r²SCAN+rVV10 gives Al1 In1 P2 (Pmc2₁) a shear modulus G of 41 GPa and a Young's modulus of 104 GPa. r²SCAN+rVV10 predicts that ZrVBi (I4/mmm) (no spin) has a ΔHf of -0.19 eV atom⁻¹. r²SCANh predicts that Cr1 Fe1 Ni1 O6 Sn1 (R3) has a magnetic moment per atom of 0.00 μ_B/atom. HSE06 gives La1 Nd1 O3 (P3m1) a ΔHf of -3.47 eV atom⁻¹. r²SCAN+rVV10 predicts that Ag1 Ba4 F4 Li1 Na2 Te4 (P222) has a calculated density of 5.23 g cm⁻³, a ΔE vs. competing phases of 29 meV atom⁻¹ and an E_coh of 4.31 eV atom⁻¹. HSE06 predicts that monoclinic Cu₂SiS₃ has a calculated bandgap energy of 2.51 eV. In experiments on Cu2SiS3 (Cc), the band gap is 2.56 eV (powder). r²SCAN predicts that Ru2NbAl (Fm-3m) has a volume of 14.6 Å³ per atom. Experimentally, Ru2NbAl (Fm-3m) has a volume of 14.43 Å³/atom (diffraction). r²SCAN gives Cu2 Mo3 Se4 (P1̄) a volume of 19.6 Å³ per atom. In experiments on it, the volume is 18.30 Å³/atom (173 K, diffraction).